DFT results

Ta2WMo3 (space group Amm2) by DFT-r2SCAN -> electronic density of states near the Fermi level (within about 0.2 eV) 0.482 states/eV per atom
AuSn2In2 (space group C2), Ag incorporated on the Au sublattice (site 1 of 2), site fraction 1/6 by MACE-MPA-0 (machine-learned potential) -> substitution energy 0.55 eV
Ir2P (space group Fm-3m) by DFT-PBE -> cell volume per atom 14.6 Å³ per atom; vs measured: volume 14.19 Å³/atom (diffraction)
In2TeS, 2D form by RPBE (remark: doubtful) -> electron affinity 3.69 eV